Computed values

SCAN+rVV10 gives Ba₃Sc₂O₇ (I4/mmm) a V/N of 15.6 Å3/atom.
PET-OMat-S (machine-learned potential) gives WCrOs (Imma) a bulk modulus K of 292 GPa.
vdW-DF-C09 predicts that Ba3In2Se6 (I4/mmm) has a V/N of 31.9 Å3/atom.
PET-OMat-S (machine-learned potential) predicts that TiVO₄ (I-4m2) (-0.75% (001) biaxial strain) has a V/N of 11.6 Å3/atom.
PBEsol predicts that PtCu (Pm-3m) has a N(E) within ~0.2 eV of EF of 1.250 states/eV per atom, a mean Fermi velocity ⟨vF⟩ of 2.919 10⁵ m/s and an energy per atom referenced to the Pmmn structure of 1.65 meV/atom.
r2SCAN gives Mn₂FeSn₃ (Cmmm) (remark: doubtful: the run may have ended in a false, metastable or unconverged electronic or spin state) an orbital moment of the most magnetic element of 0.022 Bohr magnetons.
r2SCAN predicts that Magnéli phase Ti₉O₁₇ has a length of lattice vector a of 5.515 Å, a lattice parameter b of 7.127 Å, a c lattice constant of 14.74 Å, a ρ of 4.282 g/cc, an average nearest-neighbor distance of 1.905 Å and a shortest center-to-vertex distance in the O coordination polyhedron of 1.828 Å. Experimentally, it has a = 5.524 Å (X-ray diffraction, on the paper's own axes).
PBEsol predicts that Pb2H3Br (P-3m1) has a V/N of 17.1 Å3/atom.